{"compound": "AlP", "space_group": "R-3m, rhombohedral", "system": "at the lattice parameters of GaP", "method": "GFN1-xTB (tight binding)", "elastic tensor component C44 [GPa]": 25.42, "Hill-averaged Poisson ratio": 0.276, "polycrystalline P-wave velocity [km/s]": 6.173, "transverse elastic wave velocity in the polycrystal [km/s]": 3.433, "elastic-constant Debye temperature T_D [K]": 397.2, "experiment": "unstrained AlP (F-43m): Debye temperature 687 K (300 K)"}
{"compound": "PbSi3Ge4", "space_group": "P-4m2", "method": "MACE-MPA-0 (machine-learned potential)", "elastic tensor component C44 [GPa]": 26.92}
{"compound": "fcc Pt", "method": "PBEsol", "elastic tensor component C44 [GPa]": 81.09, "experiment": "C44 73.4 GPa (single crystal, 300 K, inelastic X-ray scattering)"}
{"compound": "AsSbSeTe2", "space_group": "R3m, rhombohedral", "method": "PET-MAD-S 1.6+D3(BJ) (machine-learned potential)", "elastic tensor component C44 [GPa]": 18.01, "Hill-averaged Poisson ratio": 0.262, "polycrystalline P-wave velocity [km/s]": 3.019, "transverse elastic wave velocity in the polycrystal [km/s]": 1.715, "elastic-constant Debye temperature T_D [K]": 185.4}
{"compound": "Zr5C2N3", "space_group": "R-3m", "method": "PET-OMat-S (machine-learned potential)", "elastic tensor component C44 [GPa]": 154.6}
{"compound": "hexagonal Na3P", "method": "PET-OMat-S (machine-learned potential)", "elastic tensor component C44 [GPa]": 10.71, "Hill-averaged Poisson ratio": 0.250, "polycrystalline P-wave velocity [km/s]": 4.953, "transverse elastic wave velocity in the polycrystal [km/s]": 2.858, "elastic-constant Debye temperature T_D [K]": 329.1}
{"compound": "Cd2Hg6S5Se3", "space_group": "P3m1", "method": "Stillinger-Weber (force field)", "elastic tensor component C44 [GPa]": 22.53}
{"compound": "Fe2Mn", "space_group": "P-3m1, trigonal", "method": "MEAM (force field)", "elastic tensor component C44 [GPa]": 62.99, "Hill-averaged Poisson ratio": 0.277, "polycrystalline P-wave velocity [km/s]": 5.685, "transverse elastic wave velocity in the polycrystal [km/s]": 3.159, "elastic-constant Debye temperature T_D [K]": 458.6}
{"compound": "GaAl2Sc3N6", "space_group": "R3, rhombohedral", "method": "PET-OMAD-S (machine-learned potential)", "elastic tensor component C44 [GPa]": 66.14, "Hill-averaged Poisson ratio": 0.323, "polycrystalline P-wave velocity [km/s]": 8.003, "transverse elastic wave velocity in the polycrystal [km/s]": 4.094, "elastic-constant Debye temperature T_D [K]": 589.6}
{"compound": "In6N5P", "space_group": "P3m1, trigonal", "method": "PET-OMAD-S (machine-learned potential)", "elastic tensor component C44 [GPa]": 36.70}
{"compound": "BSb", "space_group": "P63/mmc, hexagonal", "system": "at p = 3 GPa", "method": "rev-vdW-DF2", "elastic tensor component C44 [GPa]": 10.09, "Hill-averaged Poisson ratio": 0.268}
{"compound": "ordered InP0.2As0.8", "space_group": "R3m, rhombohedral", "method": "PET-MAD-S 1.6 (machine-learned potential)", "elastic tensor component C44 [GPa]": 21.57, "Hill-averaged Poisson ratio": 0.311, "empirically predicted hardness H_V [GPa]": 3.729, "polycrystalline P-wave velocity [km/s]": 4.089, "transverse elastic wave velocity in the polycrystal [km/s]": 2.139, "elastic-constant Debye temperature T_D [K]": 235.1}
{"compound": "Sn2InCuP4", "space_group": "I-4, tetragonal", "method": "PBE", "remark": "doubtful", "elastic tensor component C44 [GPa]": 47.29, "Hill-averaged Poisson ratio": 0.259, "polycrystalline P-wave velocity [km/s]": 4.888, "transverse elastic wave velocity in the polycrystal [km/s]": 2.788, "elastic-constant Debye temperature T_D [K]": 318.0}
{"compound": "Bi3Ba4KO", "space_group": "I4/mcm, tetragonal", "system": "at the lattice parameters of KBa4Sb3O", "method": "SevenNet-0 (machine-learned potential)", "elastic tensor component C44 [GPa]": 11.11, "Hill-averaged Poisson ratio": 0.326, "polycrystalline P-wave velocity [km/s]": 2.426, "transverse elastic wave velocity in the polycrystal [km/s]": 1.234, "elastic-constant Debye temperature T_D [K]": 123.2}
{"compound": "ordered Si0.5Ge0.5", "space_group": "P-3m1, trigonal", "method": "GFN1-xTB (tight binding)", "elastic tensor component C44 [GPa]": 29.37, "Hill-averaged Poisson ratio": 0.292, "empirically predicted hardness H_V [GPa]": 5.692, "polycrystalline P-wave velocity [km/s]": 5.950, "transverse elastic wave velocity in the polycrystal [km/s]": 3.223, "elastic-constant Debye temperature T_D [K]": 376.3}
{"compound": "GaAlP2", "space_group": "P3m1", "system": "on the lattice of GaAlAs2", "method": "PET-OMAD-S (machine-learned potential)", "elastic tensor component C44 [GPa]": 35.29}
{"compound": "Ga3AlN3Sb", "space_group": "P3m1", "method": "MACE-MPA-0 (machine-learned potential)", "elastic tensor component C44 [GPa]": 11.43}
{"compound": "D019 GaTi3", "method": "PBEsol", "elastic tensor component C44 [GPa]": 60.07, "Hill-averaged Poisson ratio": 0.309, "polycrystalline P-wave velocity [km/s]": 6.020, "transverse elastic wave velocity in the polycrystal [km/s]": 3.164, "elastic-constant Debye temperature T_D [K]": 420.2, "experiment": "Debye temperature 430 K (polycrystal, calorimetric, specific heat)"}
{"compound": "Hf3Zr2N5", "space_group": "R-3m", "method": "MACE-MPA-0 (machine-learned potential)", "elastic tensor component C44 [GPa]": 151.5, "Hill-averaged Poisson ratio": 0.287, "polycrystalline P-wave velocity [km/s]": 6.306, "transverse elastic wave velocity in the polycrystal [km/s]": 3.444, "elastic-constant Debye temperature T_D [K]": 500.9}
{"compound": "CoIrRu2", "space_group": "P3m1, trigonal", "method": "MACE-MPA-0 (machine-learned potential)", "elastic tensor component C44 [GPa]": 136.0, "Hill-averaged Poisson ratio": 0.270, "polycrystalline P-wave velocity [km/s]": 6.175, "transverse elastic wave velocity in the polycrystal [km/s]": 3.468, "elastic-constant Debye temperature T_D [K]": 483.7}
{"compound": "Bi5Sb3", "space_group": "R3m, rhombohedral", "method": "r2SCAN+D4", "elastic tensor component C44 [GPa]": 18.32, "Hill-averaged Poisson ratio": 0.271, "polycrystalline P-wave velocity [km/s]": 2.656, "transverse elastic wave velocity in the polycrystal [km/s]": 1.489, "elastic-constant Debye temperature T_D [K]": 152.0}
{"compound": "ordered Cd0.5Zn0.5S", "space_group": "P3m1, trigonal", "system": "at the lattice parameters of CdZnSe2", "method": "Stillinger-Weber (force field)", "elastic tensor component C44 [GPa]": 32.23}
{"compound": "In2CS", "space_group": "R-3m, rhombohedral", "method": "PET-MAD-S 1.6 (machine-learned potential)", "elastic tensor component C44 [GPa]": 43.49, "Hill-averaged Poisson ratio": 0.267, "polycrystalline P-wave velocity [km/s]": 5.182, "transverse elastic wave velocity in the polycrystal [km/s]": 2.924, "elastic-constant Debye temperature T_D [K]": 378.0}
{"compound": "GeSnSSe", "space_group": "P4/mmm, tetragonal", "method": "MACE-MPA-0 (machine-learned potential)", "elastic tensor component C44 [GPa]": 13.25, "Hill-averaged Poisson ratio": 0.310, "polycrystalline P-wave velocity [km/s]": 4.225, "transverse elastic wave velocity in the polycrystal [km/s]": 2.217, "elastic-constant Debye temperature T_D [K]": 255.9}